Calculated properties

crystal; symmetry; case; theory; remark; result; experiment
Cu2Au; I4/mmm, No. 139; under uniaxial strain of +1% in the [110] direction; DFT (LDA); -; "electronic DOS in a window of about ±0.2 eV centered on the Fermi energy 0.296 states/eV per atom; avg. Fermi velocity vF 10.37 10⁵ m/s"; -
Ta3HfC4; Pm-3m, No. 221; +1% (111) biaxial strain; DFT-PBE; -; "electronic DOS in a window of about ±0.2 eV centered on the Fermi energy 0.288 states/eV per atom; strain energy 4.101 meV per atom; mean in-plane stress (negative in compression) 5.711 GPa"; -
PdPtZn2; P4/mmm; -; rVV10; -; "electronic DOS in a window of about ±0.2 eV centered on the Fermi energy 0.322 states/eV per atom; avg. Fermi velocity vF 7.827 10⁵ m/s"; -
Nb2ZrC; P63/mmc; -; r2SCAN+rVV10; -; electronic DOS in a window of about ±0.2 eV centered on the Fermi energy 0.947 states/eV per atom; -
HfN; P6_3/mmc, No. 194; -; DFT-PBEsol; -; "electronic DOS in a window of about ±0.2 eV centered on the Fermi energy 0.361 states/eV per atom; avg. Fermi velocity vF 5.681 10⁵ m/s"; -
Mo2W3; C2/m, No. 12; +2% biaxial strain parallel to (010), zero out-of-plane strain; DFT-PBE; -; "electronic DOS in a window of about ±0.2 eV centered on the Fermi energy 0.538 states/eV per atom; mean in-plane stress (negative in compression) 11.87 GPa"; -
Ge2SbGaTe5; P3m1, No. 156; -0.5% (0001) biaxial strain; DFT-r2SCAN; -; electronic DOS in a window of about ±0.2 eV centered on the Fermi energy 0.266 states/eV per atom; -
bcc Cu; -; -; DFT-PBE; -; "electronic DOS in a window of about ±0.2 eV centered on the Fermi energy 0.317 states/eV per atom; avg. Fermi velocity vF 10.74 10⁵ m/s; total energy with respect to the face-centered cubic phase 30.39 meV per atom"; -
GaPtMg2; F-43m, No. 216; -; DFT-PBE; -; "electronic DOS in a window of about ±0.2 eV centered on the Fermi energy 0.265 states/eV per atom; avg. Fermi velocity vF 10.16 10⁵ m/s; polarization-averaged intraband plasma energy 6.735 eV; ρ0λ averaged over transport directions 11.45 10⁻¹⁶ Ω m²"; -
GaSbP2; P-4m2, No. 115; -; DFT-PBE; -; electronic DOS in a window of about ±0.2 eV centered on the Fermi energy 0.451 states/eV per atom; -
CSi5; P3m1, No. 156; -; DFT-PBE; -; electronic DOS in a window of about ±0.2 eV centered on the Fermi energy 0.099 states/eV per atom; -
PdIrGe; P6_3/mmc, No. 194; with the lattice vectors of IrNiGe; rSCAN; -; electronic DOS in a window of about ±0.2 eV centered on the Fermi energy 0.436 states/eV per atom; -
AuIn2Ag; Cmmm, No. 65; -; DFT-r2SCAN; -; "electronic DOS in a window of about ±0.2 eV centered on the Fermi energy 0.263 states/eV per atom; avg. Fermi velocity vF 11.08 10⁵ m/s"; -
LiMg2; P63/mmc; -1% uniaxial strain along [0001]; DFT-PBEsol; doubtful; electronic DOS in a window of about ±0.2 eV centered on the Fermi energy 0.384 states/eV per atom; -
PtFe; Pm-3m, No. 221; -; DFT-r2SCAN; not the ground state; "electronic DOS in a window of about ±0.2 eV centered on the Fermi energy 1.079 states/eV per atom; avg. Fermi velocity vF 3.828 10⁵ m/s; spin polarization around the Fermi energy -72.82 %; maximum local spin moment 3.195 Bohr magnetons"; PtFe (CuAuI type, P4/mmm): ordered moment 2.8 μB (for Fe, 300 K, atomically ordered)
Ti2ZrHfSi4; Pmmm, No. 47; pressure: 10 GPa; DFT-r2SCAN; -; electronic DOS in a window of about ±0.2 eV centered on the Fermi energy 0.487 states/eV per atom; -
NiPtRu2; P3m1, No. 156; -; DFT-PBE; -; "electronic DOS in a window of about ±0.2 eV centered on the Fermi energy 1.356 states/eV per atom; avg. Fermi velocity vF 3.037 10⁵ m/s; polarization-averaged intraband plasma energy 6.082 eV; Drude plasma frequency for light polarized in the basal plane 6.406 eV; ρ0λ averaged over transport directions 6.037 10⁻¹⁶ Ω m²; ρ0λ within the basal plane 5.598 10⁻¹⁶ Ω m²"; -
C11b NbSi2; -; -; DFT-r2SCAN; -; "electronic DOS in a window of about ±0.2 eV centered on the Fermi energy 0.291 states/eV per atom; avg. Fermi velocity vF 7.176 10⁵ m/s"; -
B1 TaC; -; -; DFT-PBEsol; -; "electronic DOS in a window of about ±0.2 eV centered on the Fermi energy 0.313 states/eV per atom; avg. Fermi velocity vF 9.610 10⁵ m/s; GH 231.0 GPa; Young's modulus (Voigt–Reuss–Hill average) 567.0 GPa; elastic tensor component C11 781.8 GPa; elastic tensor component C12 128.6 GPa"; shear modulus 221 GPa, Young's modulus 560 GPa, C11 595 GPa (B1, single crystal, ultrasonics), C12 150 GPa (B1, single crystal, neutron data)
PdTe2; P-3m1, No. 164; pressure: 3 GPa; DFT (LDA); -; electronic DOS in a window of about ±0.2 eV centered on the Fermi energy 0.484 states/eV per atom; -
cubic SrRuO3; Pm-3m; -; PW91; -; "electronic DOS in a window of about ±0.2 eV centered on the Fermi energy 0.553 states/eV per atom; spin polarization around the Fermi energy 3.91 %; maximum local spin moment 0.912 Bohr magnetons"; SrRuO3 (Pnma): ordered moment 1.4 μB (for Ru, neutron powder diffraction)
Al5Ti3; Pmmm, No. 47; -; PW91; -; electronic DOS in a window of about ±0.2 eV centered on the Fermi energy 0.579 states/eV per atom; -
PbBaH6; R-3m, No. 166; pressure: 12 GPa; DFT-PBEsol; doubtful; electronic DOS in a window of about ±0.2 eV centered on the Fermi energy 0.013 states/eV per atom; -
rock-salt TiC; Fm-3m; -; DFT-PBE; -; "electronic DOS in a window of about ±0.2 eV centered on the Fermi energy 0.149 states/eV per atom; avg. Fermi velocity vF 5.677 10⁵ m/s"; -